Simulation summary

tetragonal Hf₄MnFe₃ (#123), under 8 GPa by r²SCAN → volume 15 A^3/atom
Ti2FeIr2PdAl2 (P-4m2) by PET-OMat-S (machine-learned potential) → Hill shear modulus 58.61 GPa, polycrystalline Young's modulus (Hill) 160.0 GPa, C11 289.4 GPa, C12 106.9 GPa, C13 192.5 GPa, C33 220.6 GPa
trigonal Ti₂Pt₃S₄Se₆ (#156) by HSE06+D3(BJ) → DOS near E_F (about ±0.4 eV) 0.176 states/eV per atom
rhombohedral V₃W₂C₂N₃ (#160) by SevenNet-l3i5 (machine-learned potential) → ΔH_f -0.4 eV atom⁻¹
trigonal MgCd₃SeTe₃ (#156) by HSE06 → calculated smallest direct gap 1.411 eV, orientationally averaged effective hole mass (harmonic average) 0.325 m_0
tetragonal K₂PtBr₆ (#128), ε_biax = +2.25% in the (001) plane, all other strains zero by PBEsol (remark: doubtful) → electron effective mass 0.65 m_0
trigonal TiW₃C₂N₂ (#156) by PET-OMat-S (machine-learned potential) → ΔH_f -0.4 eV atom⁻¹
rhombohedral BaPdMnGa (#160) by r²SCAN → magnetic moment 1.0 μB/atom
tetragonal MgCdHg₂Te₄ (#119) by MACE-MPA-0 (machine-learned potential) → C44 10.39 GPa, Voigt-Reuss-Hill Poisson ratio ν_VRH 0.331, aggregate compressional wave velocity V_P 2.641 km s⁻¹, speed of sound (shear waves, polycrystal) 1.329 km s⁻¹, Debye temperature (elastic) 143.6 K
tetragonal BaMn₂As₂ (#139), -1% isotropic strain within the (100) plane by PBEsol → DOS near E_F (about ±0.2 eV) 0.238 states/eV per atom, maximum atom-resolved spin moment 3.164 μ_B, E_strain 1.619 meV atom⁻¹, average in-plane stress (tensile positive) -1.163 GPa [expt.: unstrained BaMn2As2 (ThCr2Si2 type, I4/mmm): ordered moment = 3.9 μB (for Mn)]
tetragonal USbBi (#129), +3.6% isotropic strain within the (001) plane by HISS → magnetic moment 0.0 μB/atom
hexagonal YPo (#194) by r2SCAN+SOC → ΔH_f -1.0 eV atom⁻¹